crystal & space group & system & measured & theory & remark & formation energy per atom [eV/atom] \\
\hline
AlGa$_2$As$_3$ & P3m1, #156 & - & - & PET-OMat-S (machine-learned potential) & - & -0.38 \\
α-NaFeO2-type HfSrN$_2$ & - & - & - & DFT-LDA & - & -1.72 \\
anti-CdI2-type Ti2O & P-3m1 & - & - & DFT (r2SCAN) & - & -1.99 \\
CrNiO$_4$ & C2/m, #12 & freestanding sheet, 1 layer & - & PBE+D3(BJ) & - & -1.14 \\
Cd$_3$Au & Pm-3m, #221 & - & - & SevenNet-0 (machine-learned potential) & - & -0.12 \\
Cs$_6$OBrCl$_3$ & R-3c, #167 & - & - & DFT (PBE) & doubtful: it includes the strain energy of another functional's geometry & -1.67 \\
SiO$_2$ & Pna2$_1$, #33 & - & SiO2 (P3121): formation enthalpy -910.9 kJ/mol, or -3.147 eV/atom (298 K, Kubaschewski thermochemical tables) & DFT (PBE) & doubtful: it includes the strain energy of another functional's geometry & -2.85 \\
ordered GeS$_{0.5}$Te$_{0.5}$ & Cm, #8 & - & - & DFT (PBE) & - & -0.15 \\
Li2ClBr & P4/mmm & - & - & TPSS & doubtful: it includes the strain energy of another functional's geometry & -1.74 \\
ordered In$_{0.5}$Al$_{0.5}$Sb & R3m, #160 & - & - & DFT (r2SCAN) & doubtful: it includes the strain energy of another functional's geometry & -0.23 \\
Mo$_4$Nb$_3$ & C2/m, #12 & - & - & MACE-MPA-0 (machine-learned potential) & - & -0.10 \\
Al$_5$Mo & P6$_3$22, #182 & - & - & DFT (PBE) & - & -0.24 \\
BiScSb$_2$Te$_6$ & Pm, #6 & - & - & PET-OMAD-S+D3(BJ) (machine-learned potential) & - & -0.40 \\
BiSb3Se3Te3 & Cm & - & - & PET-OMat-S+D3(BJ) (machine-learned potential) & - & -0.25 \\
VCrO$_3$ & R3c, #161 & - & - & DFT (r2SCAN) & not the ground state & -2.53 \\
MgGeO$_3$ & C2/m, #12 & - & MgGeO3 (phase not stated): formation enthalpy -1208.3 kJ/mol (298 K) & TPSS & doubtful: it includes the strain energy of another functional's geometry & -2.14 \\